Calculated properties

Within HSEsol, beta-HfNBr [R-3m] is found to have a calculated energy band gap of 2.83 eV.

FeTiBC [#63] was studied in DFT-r2SCAN, where its G-modulus equals 176 GPa and its E-modulus equals 417 GPa.

Within DFT-HSE06, NaPF6 [#148] is found to have a heat of formation of -2.89 eV per atom.

LaPSe [#62] was studied in DFT-PBE, where its net magnetization equals 0.00 Bohr magnetons per atom.

TiSiO4 [#152] was studied in DFT-HSE06, where its calculated energy band gap equals 6.12 eV.

ReMg3N4 [#121] was studied in DFT-r2SCAN, where its heat of formation equals -0.72 eV per atom.

MgH2 [Pa-3] was studied in DFT-r2SCAN, where its ρ_calc equals 1.59 g/cm³, its energy above the lowest-energy combination of other phases equals 37 meV/atom and its cohesive energy equals 2.36 eV per atom. In the lab, MgH2 (P42/mnm) shows a density of 1.45 g/cm³ and a cohesive energy of 658.3 kJ/mol (enthalpy of atomisation at 298 K).

Within r2SCAN+rVV10, TcCu2OCl4 [#12] is found to have a ρ_calc of 4.06 g/cm³, an energy above the lowest-energy combination of other phases of 81 meV/atom, a cohesive energy of 3.76 eV per atom and a Fermi-level density of states of 0.54 per eV per atom.

Within DFT-r2SCAN, OsRuV2 [#225] is found to have a largest site-resolved magnetic moment of 0.87 μ_B, a magnetic polarization J of 0.33 T, a Fermi-level spin polarization magnitude of 71 % and a ferromagnetic stabilization energy relative to the lowest competing magnetic order of 48 meV per magnetic atom.

Within r2SCAN+U, MnRhF6 [P-1] is found to have a cell volume per atom of 12.0 Å³ per atom.

FeCu2GeS4 [#115] was studied in DFT-r2SCAN, where its net magnetization equals 0.00 Bohr magnetons per atom.

fluorite CeO2 was studied in r2SCAN, at 300 K with vibrations, where its V(300 K) from r2SCAN with phonon contributions equals 13.57 Å³ per atom. As measured, it has a volume of 13.20 Å³/atom (diffraction).

Pt3K3Sb2 [#166] was studied in r2SCAN+rVV10, where its calculated energy band gap equals 0.00 eV.

KBaY(BO3)2 [R3m] was studied in DFT-HSE06, where its calculated energy band gap equals 5.79 eV.

LiIn2AlCl6 [Imm2] was studied in r2SCAN+rVV10, where its ρ_calc equals 2.90 g/cm³, its energy above the lowest-energy combination of other phases equals 52 meV/atom and its cohesive energy equals 3.39 eV per atom.

ReTiPb2O6 [#25] was studied in r2SCAN+U, where its net magnetization equals 0.00 Bohr magnetons per atom.